Computed values

Compound & Symmetry & Case & Theory & Remark & Result & expt. \\
\hline
W2Ta2Se3Te5 & P3m1 & - & rev-vdW-DF2 & doubtful & average DOS within approximately ±0.4 eV of the Fermi level 0.438 states/eV per atom & - \\
Ge2O6Ti & #5 & lattice parameters set to TiSi2O6 values & r²SCAN & - & direction-averaged hole mass mh (harmonic mean) 3.557 m₀ & - \\
Cr7W6 & #166 & - & MACE-MPA-0 (machine-learned potential) & - & formation enthalpy 0.05 eV/atom & - \\
MoS6Se2W3 & #8 & uniaxial [001] strain of +1.6% & r²SCAN & doubtful & effective mass of electrons 0.54 m₀ & - \\
InI (indium(I) iodide) & #63 & - & PBE0 & - & calculated min. direct gap 2.476 eV & - \\
InGaNSb & R3m & -1.6% uniaxial strain along [0001] & r²SCAN & doubtful & mean Fermi velocity ⟨vF⟩ 4.847 10⁵ m/s & - \\
theta-aluminium oxide & - & - & GGA-PBEsol & - & direction-averaged hole mass mh (harmonic mean) 4.472 m₀ & - \\
1T-hafnium disulphide & #164 & - & GW (G₀W₀@PBE) & - & calculated band gap 1.79 eV & band gap 2.06 eV (an indirect gap, at 20 K, by optical transmittance and thermoreflectance, on a single crystal) \\
Al6As5P & #6 & -3% biaxial strain parallel to (001) & LDA & - & direction-averaged hole mass mh (harmonic mean) 0.259 m₀ & - \\
MnOsSn & P63/mmc & - & GGA-PBEsol & - & D_calc 12.77 g/cm³; avg. NN distance rNN 2.631 Å; lattice parameter a 4.498 Å; average Os-site bond length (11 nearest neighbors) 2.796 Å & - \\
FeLiN & #186 & uniaxial [0001] strain of -1.5% & vdW-DF-C09 & without LO-TO splitting & highest-frequency Γ mode without LO–TO splitting 732 cm⁻¹ & - \\
Al5B2As7 & R3m & - & PET-OMAD-S (machine-learned potential) & - & formation enthalpy -0.14 eV/atom & - \\
Al2NbTi & #166 & - & PET-OMat-S (machine-learned potential) & - & formation enthalpy -0.15 eV/atom & - \\
Föppl-structure lithium peroxide & - & +1.5% biaxial strain parallel to (0001) & GGA-PBEsol & - & lattice parameter a 3.172 Å; lattice parameter c 7.540 Å; D_calc 2.318 g/cm³; avg. NN distance rNN 1.799 Å; distance from oxygen to the closest atom in its first coordination shell 1.531 Å; maximum first-shell O–neighbour separation r_max 1.531 Å & unstrained LiO (hexagonal, P63/mmc): density 2.31 g/cm³ (298 K); unstrained LiO (P63/mmc): a = 3.164, c = 7.724 Å (diffraction) \\
AlCoFe2 & #123 & under +3% shear between [110] and [001] & GGA-PBEsol & - & magnetization M 1.37 μB/atom & - \\
Bi2IO4Pr & #123 & uniaxial [100] strain of +1% & SevenNet-l3i5 (machine-learned potential) & - & cell volume per atom 20.0 Å³ per atom & unstrained Bi2IO4Pr (P4/mmm): volume 18.94 Å³/atom (diffraction) \\